Simulation summary

YAlO3 (R32) was studied in r2SCAN, where its average volume per atom equals 11.4 A^3/atom. Measurements on YAlO3 (P63/mmc) find a volume of 12.34 Å³/atom (diffraction).
rock-salt silver monofluoride (-1.2% uniaxial strain along [001]) was studied in revPBE, where its average Fermi velocity equals 2.168 10⁵ m/s.
BaSr3F8 (Pm-3m) was studied in PBE0@PBE, where its computed band gap E<sub>g</sub> equals 9.32 eV.
Within PET-OMat-S (machine-learned potential), HgMnS<sub>2</sub> (Cm) (remark: doubtful) is found to have a Debye temperature (elastic) of 196.1 K.
Within EAM (force field), Co<sub>3</sub>Pt<sub>3</sub>Ni<sub>2</sub> (Pmm2) (remark: without LO-TO splitting) is found to have a highest-frequency Γ mode without LO–TO splitting of 268 cm⁻¹.
Within LDA, AlSb (F-43m) is found to have a relative permittivity ε<sub>r</sub> (electronic contribution, averaged over directions) of 11.87. When it is measured, the electronic permittivity is 10.24.
Within PBE, Ag<sub>11</sub>CuSn<sub>4</sub> (Pmm2) (-2.4% biaxial strain in the (001) plane) (remark: doubtful: the k-mesh, or the interpolation on it, may be too coarse) is found to have a density of states N(E) averaged over approximately E<sub>F</sub> ± 0.4 eV of 0.273 states/eV per atom.
Within PBE, WVF6Cl2 (Fm-3m) is found to have an average volume per atom of 14.3 A^3/atom.
Within rev-vdW-DF2, Au6GaAlH12 (R-3m) (at 2 GPa) is found to have a relative change in volume ΔV/V<sub>0</sub> of -10.86 %.
Within r2SCAN, elemental tin (Ia-3) is found to have a density of states N(E) averaged over approximately E<sub>F</sub> ± 0.2 eV of 0.258 states/eV per atom and a ΔE vs. the cubic diamond phase of 97.86 meV per atom.
Mg3Zn2O5 (Immm) was studied in HSE06, where its computed band gap E<sub>g</sub> equals 4.27 eV.
Within PBE+D3(BJ), ferruccite (sodium fluoborate) (Cmcm) (remark: doubtful: the cell isn't fully relaxed) is found to have an average volume per atom of 12.2 A^3/atom. Experiment gives NaBF4 (Cmcm) a volume of 12.11 Å³/atom (diffraction).
MgCdZn<sub>2</sub>Te<sub>4</sub> (Cm) was studied in SevenNet-0 (machine-learned potential), where its average volume per atom equals 32.4 A^3/atom.
Sn<sub>3</sub>S<sub>2</sub>Se<sub>4</sub> (Cm) was studied in PBE+D3(BJ), where its ΔH<sub>f</sub> equals -0.41 eV/atom.
VNbCN (P4/mmm) was studied in PBE, where its computed band gap E<sub>g</sub> equals 0.00 eV.
RbAgO (I4/mmm) (-1.5% biaxial strain in the (001) plane, other dimensions held) was studied in r2SCAN, where its computed E<sub>g</sub> (direct) equals 1.932 eV.
MgGeSb<sub>2</sub> (Pna2<sub>1</sub>) was studied in PBEsol, where its maximum distance from Ge to its first-shell neighbors equals 2.660 Å.
MgCd<sub>2</sub> (C2/m) (+2% biaxial strain in the (001) plane) was studied in PBE, where its computed band gap E<sub>g</sub> equals 0.00 eV.
BaPbHf<sub>2</sub>O<sub>6</sub> (P4/mmm) was studied in GLLB-SC, where its computed band gap E<sub>g</sub> equals 6.24 eV.
Within r²SCAN+D3(BJ), FeOCl-type zirconium nitride bromide (+1.6% biaxial strain in the (001) plane, other dimensions held) is found to have a ⟨d<sub>NN</sub>⟩ of 2.363 Å, a minimum first-shell distance around Zr of 2.158 Å and a maximum distance from Zr to its first-shell neighbors of 2.165 Å.
Within PBEsol, potassium tetraoxoruthenate(VII) (I4<sub>1</sub>/a) is found to have a magnetization M of 0.17 μ_B/atom.
Within PBE, InGaAlN<sub>3</sub> (P3m1) is found to have an average volume per atom of 12.9 A^3/atom.
Within HSE06@PBE, tantalum(V) oxide (I4/mmm) (at 6 GPa) is found to have a computed band gap E<sub>g</sub> of 3.56 eV. Experiment gives Ta2O5 (phase not stated) at ambient pressure a band gap of 4.0 eV.
aluminium selenide (R3) was studied in PBEsol, where its average volume per atom equals 24.3 A^3/atom. In experiments on Al2Se3 (Cc), the volume is 24.63 Å³/atom (diffraction).
Within PBEsol, Zr<sub>2</sub>CrB<sub>2</sub> (P4/mbm) (remark: not the ground state) is found to have a magnetization M of 0.16 μ_B/atom.
La<sub>2</sub>AlLuO<sub>6</sub> (Pm) was studied in SevenNet-0 (machine-learned potential), where its Hill-averaged shear modulus G<sub>H</sub> equals 38.28 GPa, its VRH Young's modulus equals 101.6 GPa, its ν<sub>VRH</sub> equals 0.327, its polycrystalline longitudinal sound velocity equals 5.095 km s⁻¹, its polycrystalline shear wave velocity equals 2.586 km s⁻¹ and its Debye temperature (elastic) equals 337.6 K.
LaScBr4Cl2 (Pm) (+1.5% uniaxial strain along [001]) was studied in r2SCAN, where its conduction-band effective mass equals 1.98 m_e.
Within PET-OMat-S (machine-learned potential), HfMoC (P3m1) is found to have an elastic stiffness constant C<sub>44</sub> of 66.76 GPa, a ν<sub>VRH</sub> of 0.317, a polycrystalline longitudinal sound velocity of 5.249 km s⁻¹, a polycrystalline shear wave velocity of 2.719 km s⁻¹ and a Debye temperature (elastic) of 374.4 K.
Within PBE, Pb<sub>3</sub>Ru<sub>2</sub>S<sub>7</sub> (C2/m) (at 1 GPa) is found to have a computed band gap E<sub>g</sub> of 0.00 eV.
silver chromium disulfide (R3m) was studied in r2SCAN, where its average volume per atom equals 18.3 A^3/atom. Experimentally, AgCrS2 (R3m) has a volume of 18.11 Å³/atom (diffraction).
Within HSE06, Rb<sub>4</sub>CuPBr<sub>3</sub> (P-6m2) (remark: doubtful: the k-mesh, or the interpolation on it, may be too coarse) is found to have a maximum site-projected spin moment of 0.000 μ_B.
Sr<sub>2</sub>BiTaO<sub>6</sub> (R-3) was studied in LDA, where its computed band gap E<sub>g</sub> equals 2.23 eV.